First-principles data

When ordered CdSn0.5Si0.5As2 (I-4) is calculated with DFT-PBEsol, the VRH shear modulus G is 27.83 GPa, the E_VRH is 72.49 GPa, the C11 is 87.67 GPa, the C12 is 48.02 GPa, the C13 is 49.62 GPa and the C33 is 80.78 GPa.

We ran MACE-MPA-0 (machine-learned potential) on V4Pt5Pd (P4/mmm) and found that its VRH shear modulus G is 99.90 GPa, its E_VRH is 261.4 GPa, its C11 is 411.8 GPa, its C12 is 114.0 GPa, its C13 is 156.6 GPa and its C33 is 369.8 GPa.

When Mg3NiO4 (Cmmm) is calculated with rigid-ion Morse (force field), the VRH shear modulus G is 104.4 GPa, the E_VRH is 261.1 GPa, the Poisson's ratio (Voigt–Reuss–Hill average) is 0.250, the longitudinal sound velocity v_l (polycrystalline) is 8.538 km/s, the polycrystalline transverse sound velocity is 4.928 km/s and the Debye temperature derived from elastic moduli is 770.6 K.

When HfCo2Ga5 (I4/mmm) is calculated with MACE-MPA-0 (machine-learned potential), the VRH shear modulus G is 58.49 GPa, the E_VRH is 151.4 GPa, the C11 is 194.5 GPa, the C12 is 70.10 GPa, the C13 is 95.23 GPa and the C33 is 193.8 GPa.

When Y4SiPTe2 (P2/m) is calculated with PET-OMat-S (machine-learned potential), the VRH shear modulus G is 40.83 GPa, the E_VRH is 101.4 GPa, the frequency of the highest optical mode at Γ in the computed cell is 303.9 cm^-1, the Poisson's ratio (Voigt–Reuss–Hill average) is 0.241, the longitudinal sound velocity v_l (polycrystalline) is 4.791 km/s and the polycrystalline transverse sound velocity is 2.797 km/s.

When TaCo6Si6 (P6/mmm) is calculated with PET-OMat-S (machine-learned potential), the VRH shear modulus G is 130.9 GPa, the E_VRH is 325.4 GPa, the C11 is 363.2 GPa, the C12 is 100.2 GPa, the C13 is 126.8 GPa and the C33 is 493.6 GPa.

When TiVRhGa (F-43m) is calculated with MACE-MPA-0 (machine-learned potential), the VRH shear modulus G is 91.53 GPa, the E_VRH is 235.5 GPa, the C11 is 275.8 GPa, the C12 is 137.7 GPa, the C44 is 110.6 GPa and the Poisson's ratio (Voigt–Reuss–Hill average) is 0.286.

We ran DFT-r2SCAN on ordered InAs0.5Sb0.5 (I-42d) and found that its VRH shear modulus G is 25.24 GPa, its E_VRH is 64.75 GPa, its C11 is 72.17 GPa, its C12 is 38.42 GPa, its C13 is 38.71 GPa and its C33 is 71.48 GPa.

When CuI2Br (P21/m) is calculated with PET-MAD-S 1.6 (machine-learned potential), the VRH shear modulus G is 9.24 GPa, the E_VRH is 23.68 GPa, the Poisson's ratio (Voigt–Reuss–Hill average) is 0.281, the longitudinal sound velocity v_l (polycrystalline) is 2.428 km/s, the polycrystalline transverse sound velocity is 1.341 km/s and the Debye temperature derived from elastic moduli is 140.0 K.

When Zr6VSb2 (P-62m) is calculated with MACE-MPA-0 (machine-learned potential), the VRH shear modulus G is 49.85 GPa, the E_VRH is 129.0 GPa, the C11 is 163.8 GPa, the C12 is 77.19 GPa, the C13 is 78.45 GPa and the C33 is 143.3 GPa.

When La2WO6 (P2_1/c) is calculated with CHGNet 0.3.0 (machine-learned potential), the VRH shear modulus G is 25.35 GPa, the E_VRH is 65.38 GPa and the Poisson's ratio (Voigt–Reuss–Hill average) is 0.290.

When ZnSe (P4/nmm) is calculated with r2SCAN+rVV10, the VRH shear modulus G is 18.63 GPa, the E_VRH is 45.46 GPa, the C11 is 87.62 GPa, the C12 is 16.04 GPa, the C13 is 17.55 GPa and the C33 is 21.36 GPa. In experiments on ZnSe (F-43m), the shear modulus is 29.1 GPa and the Young's modulus is 71 GPa (298 K, Irtran 4).

We ran SOGGA on K2AgSb (Cmcm) and found that its VRH shear modulus G is 10.21 GPa, its E_VRH is 26.15 GPa, its Poisson's ratio (Voigt–Reuss–Hill average) is 0.280, its longitudinal sound velocity v_l (polycrystalline) is 2.933 km/s, its polycrystalline transverse sound velocity is 1.620 km/s and its Debye temperature derived from elastic moduli is 167.8 K.

We ran PET-MAD-S 1.6 (machine-learned potential) on Ca4Ru4BC3 (I4mm) and found that its VRH shear modulus G is 38.56 GPa, its E_VRH is 96.79 GPa, its frequency of the highest optical mode at Γ in the computed cell is 619.9 cm^-1, its excess enthalpy over a mechanical mixture of P4/nmm CaRuB and P4/nmm CaRuC is -7.746 meV per atom, its Poisson's ratio (Voigt–Reuss–Hill average) is 0.255 and its longitudinal sound velocity v_l (polycrystalline) is 5.178 km/s.

When Hf2TiS4Se2 (P-3m1) is calculated with vdW-DF2, the VRH shear modulus G is 19.21 GPa, the E_VRH is 48.06 GPa, the C11 is 114.6 GPa, the C12 is 25.48 GPa and the C13 is 9.36 GPa.

When MgPd3Cu2 (P-3m1) is calculated with PET-MAD-S 1.6 (machine-learned potential), the VRH shear modulus G is 41.21 GPa, the E_VRH is 111.3 GPa, the C11 is 213.3 GPa, the C12 is 92.44 GPa, the C13 is 69.35 GPa and the C33 is 225.6 GPa.

We ran MACE-MPA-0 (machine-learned potential) on Nb12Al5SiC6 (P-62m) and found that its VRH shear modulus G is 90.13 GPa, its E_VRH is 229.1 GPa, its frequency of the highest optical mode at Γ in the computed cell is 575.5 cm^-1, its excess enthalpy over a mechanical mixture of P63/mmc Nb2AlC and P63/mmc Nb2SiC is 8.982 meV per atom, its Poisson's ratio (Voigt–Reuss–Hill average) is 0.271 and its longitudinal sound velocity v_l (polycrystalline) is 6.698 km/s.

We ran SevenNet-0+D3(BJ) (machine-learned potential) on Cu2TeCl6 (R-3) and found that its VRH shear modulus G is 6.97 GPa, its E_VRH is 18.46 GPa, its C11 is 31.64 GPa, its C12 is 17.77 GPa, its C13 is 9.53 GPa and its C33 is 24.58 GPa.

We ran MACE-MPA-0 (machine-learned potential) on La2Cu3Pd3Ni4 (Cmmm) and found that its VRH shear modulus G is 48.92 GPa, its E_VRH is 129.1 GPa, its frequency of the highest optical mode at Γ in the computed cell is 276.2 cm^-1, its excess enthalpy over a mechanical mixture of P6/mmm LaPd3Ni2 and P6/mmm LaCu3Ni2 is -29.80 meV per atom, its Poisson's ratio (Voigt–Reuss–Hill average) is 0.319 and its longitudinal sound velocity v_l (polycrystalline) is 4.605 km/s.

We ran PET-OMat-S (machine-learned potential) on Y4RuNi3 (P4/mmm) and found that its VRH shear modulus G is 35.31 GPa, its E_VRH is 93.31 GPa, its C11 is 153.9 GPa, its C12 is 52.44 GPa, its C13 is 57.65 GPa and its C33 is 139.9 GPa.

We ran PET-OMat-S (machine-learned potential) on Co9Ag7 (P3m1) and found that its VRH shear modulus G is 40.37 GPa, its E_VRH is 109.5 GPa, its C11 is 204.7 GPa, its C12 is 114.6 GPa, its C13 is 78.50 GPa and its C33 is 197.9 GPa.

When TiV5S6 (P-31m) is calculated with PET-OMat-S (machine-learned potential), the VRH shear modulus G is 111.0 GPa, the E_VRH is 268.0 GPa, the frequency of the highest optical mode at Γ in the computed cell is 395.4 cm^-1, the Poisson's ratio (Voigt–Reuss–Hill average) is 0.207, the longitudinal sound velocity v_l (polycrystalline) is 7.720 km/s and the polycrystalline transverse sound velocity is 4.690 km/s.

We ran SevenNet-l3i5 (machine-learned potential) on ordered Mg0.8Zn0.2S0.2Te0.2Se0.6 (P1) and found that its VRH shear modulus G is 16.42 GPa, its E_VRH is 43.88 GPa, its frequency of the highest optical mode at Γ in the computed cell is 309.3 cm^-1, its excess enthalpy over a mechanical mixture of P1 Mg4ZnSSe4 and P1 Mg4ZnSTe4 is 13.48 meV per atom, its Poisson's ratio (Voigt–Reuss–Hill average) is 0.336 and its longitudinal sound velocity v_l (polycrystalline) is 4.379 km/s.

We ran rVV10 on Hf3PtSe8 (C2/m) and found that its VRH shear modulus G is 17.90 GPa, its E_VRH is 45.73 GPa and its Poisson's ratio (Voigt–Reuss–Hill average) is 0.278.